Lattice constant a: theory against experiment

Zr2CSe MAX phase (P63/mmc). In the lab it is 3.46 Å (303 K, powder X-ray diffraction) and 3.462 Å (211 MAX phase, hexagonal, powder, XRD Rietveld refinement). Calculations give 3.482 Å with r2SCAN meta-GGA.

Ruddlesden-Popper Ba4Pb3O10. Measurements give 4.287 Å (neutron powder diffraction). Calculations give 4.308 Å with r2SCAN meta-GGA.

antiperovskite Li3SeH. Experiment gives 3.974 Å (cubic antiperovskite, 300 K, powder XRD). Calculations give 3.918 Å with HSE06 hybrid DFT.

Rb3NaBe2F8 (P-3m1). Measurements give 5.805 Å (diffraction). Calculations give 5.722 Å with r2SCAN meta-GGA.